| compound | space group | functional | cell volume per atom [Å3/atom] | measured |
|---|---|---|---|---|
| V2CN | P63/mmc | DFT (r2SCAN) | 9 | - |
| SrCrMoO$_{7}$ | Aem2 | DFT (r2SCAN) | 17 | - |
| Ir$_{3}$TeBr$_{7}$ | P3m1 | DFT (r2SCAN) | 28 | - |
| Al$_{2}$SiCN$_{2}$ | Cmc2$_{1}$ | DFT (r2SCAN) | 10 | - |
| LiCo$_{2}$BO$_{4}$ | I$\bar{4}$2m | DFT (r2SCAN) | 9 | - |
| AgZnVO$_{4}$ | Pc | DFT-PBEsol | 15 | - |
| BaZnS$_{2}$ | Cmc2$_{1}$ | HSEsol | 24 | - |
| CsNaFe2O4 | P21 | DFT-PBE | 17 | - |
| Na$_{5}$BrCl$_{4}$ | I4/m | DFT-PBE | 24 | - |
| Zr3NiAl3Si2 | P-62m | DFT (r2SCAN) | 16 | - |
| ThMnH3 | P4/mmm | DFT (r2SCAN) | 10 | - |
| Ag$_{2}$TeS$_{3}$ | P$\bar{1}$ | r2SCAN+rVV10 | 22 | Ag2TeS3 (Cc): volume = 22.90 Å³/atom (diffraction) |